DFT results

Formula & Space group & System & Functional & Remark & Result & observed \\
\hline
(110)-oriented Li$_2$AgPd surface & Fm-3m & d$_{slab}$ = 6.3 Å & DFT (LDA) & - & WF 4.04 eV & - \\
Co$_3$Ni$_2$Si$_{10}$ & P-1 & Fe on the Ni site, on 1 of 4 sublattice sites & DFT (LDA) & - & substitutional energy 0.23 eV & - \\
In$_2$BrI & Amm2 & two-dimensional structure, 1 layer thick & HSE06@PBE & doubtful & E$_{vac}$ − E$_{CBM}$ 2.50 eV & - \\
SnGeSi4 & Imm2 & (010) surface, 6.0 Å film, hydrogen-capped & HSE06@PBE & - & VBM depth below vacuum 4.45 eV & - \\
HfSnC$_2$ & Cm & - & DFT-PBE & doubtful: the cell and its end members may not have kept one structure & SnC–HfC mixing energy (P63mc endmembers as reference) 223.7 meV per atom & - \\
Mg$_2$ZnS$_3$ & P-3m1 & Al on the Zn site, on 1 of 4 sublattice sites & DFT-PBEsol & - & lattice parameter a 3.633 Å; c-axis lattice parameter 8.872 Å; mean dopant–neighbour distance over the 6 closest atoms 2.483 Å; relative change in mean atomic volume 0.328 % & - \\
GaAlO3 & Cm & neutral O vacancy (next to 1 Al and 3 Ga), 30-atom cell & RPBE & - & calculated maximum gap around the Fermi energy 2.850 eV; calculated HOMO-LUMO energy gap ΔE$_{HL}$ 2.850 eV & GaAlO3 (alloy, R-3c): band gap 6.45 eV (film, XPS energy-loss onset) \\
(010)-oriented YSc$_2$AlN$_4$ surface & C2/m & d$_{slab}$ = 6.4 Å & DFT-PBEsol & - & E$_{vac}$ − E$_{CBM}$ 1.87 eV & - \\
LaNiC2 & - & (010) film, about 9 Å thick (on the ordered crystal's own axes), with Si for the outermost C & DFT (r2SCAN) & - & WF 4.21 eV & - \\
Mg & Fm-3m & Li substitutional, on 1 of 27 sublattice sites & rSCAN & - & electronic density of states near the Fermi level (within about 0.4 eV) 0.444 states/eV per atom & - \\
Nb$_3$CN$_2$ & P-6m2 & neutral N-site vacancy, vs. pure elements, 24 atoms/cell & SCAN & doubtful: it includes the strain energy of another functional's geometry & energy of formation 3.87 eV & - \\
PbS & - & (001)-oriented film, thickness: approx. 15 Å & DFT (LDA) & - & calculated direct band gap 0.537 eV & - \\
zincblende AlN & - & - & rSCAN & - & calculated band gap 3.95 eV & band gap 5.34 eV (zinc blende, indirect) \\
Na$_3$AuS$_2$ & R-3c & As on the S site, 25% As-doped & DFT-PBEsol & - & lattice parameter a 7.695 Å; c-axis lattice parameter 16.75 Å; mean dopant–nearest-neighbour distance 2.363 Å; relative change in mean atomic volume 3.766 % & - \\
Al$_2$SeS & R3m & neutral Al-site vacancy (next to 1 Al and 3 Se), 28-atom supercell & PBE+D3(BJ) & - & average outward breathing displacement of the defect's nearest neighbours -0.694 Å; displacement d$_{max}$ of the most displaced host atom 1.117 Å & - \\
TiSTe & P3m1 & neutral Te on the S site, 27-atom supercell & DFT (LDA) & - & electronic density of states near the Fermi level (within about 0.4 eV) 0.456 states/eV per atom & - \\